Calculated properties

Within DFT-PBEsol, Ta2NbVC3 (space group R3m) (at p = 15 GPa) is found to have an average volume per atom of 11 Å3/atom.
Cu2GaAlTe4 (space group I-4) was studied in DFT-PBE, where its average volume per atom equals 28 Å3/atom.
Within PET-OMat-S (machine-learned potential), ZrNbCN (space group P4/mmm) (+1.2% (001) biaxial strain) is found to have an average volume per atom of 12 Å3/atom.
Within DFT-PBE, SnC7 (space group Pmm2) is found to have an average volume per atom of 8 Å3/atom.
Within PET-MAD-S 1.6 (machine-learned potential), NaAu3S2 (space group C2/m) is found to have an average volume per atom of 23 Å3/atom.
WZ InP was studied in MS2, where its average volume per atom equals 26 Å3/atom. Measurements on InP (F-43m) find a volume of 25.41 Å³/atom (diffraction).
NbRu (space group P4/mmm) (at p = 10 GPa) was studied in PET-OMat-S (machine-learned potential), where its average volume per atom equals 15 Å3/atom. Experimentally, NbRu (P4/mmm) at ambient pressure has a volume of 15.88 Å³/atom (diffraction).
Au (space group Im-3m) was studied in revPBE, where its average volume per atom equals 18 Å3/atom. As measured, Au (Fm-3m) has a volume of 16.96 Å³/atom (diffraction).
Tl3AsS3 (space group R3m) was studied in DFT-PBEsol, where its average volume per atom equals 26 Å3/atom. As measured, it has a volume of 26.41 Å³/atom (diffraction).
Within PET-OMat-S (machine-learned potential), Na2SeO4 (space group Fddd) is found to have an average volume per atom of 15 Å3/atom. Measurements on it find a volume of 13.94 Å³/atom (diffraction).
Within SCAN, InGaAsSb (space group Pmm2) (-0.75% (010) biaxial strain) is found to have an average volume per atom of 28 Å3/atom.
Within DFT-PBEsol, In3AlP3As (space group Aem2) (-0.5% uniaxial strain along [010]) is found to have an average volume per atom of 25 Å3/atom.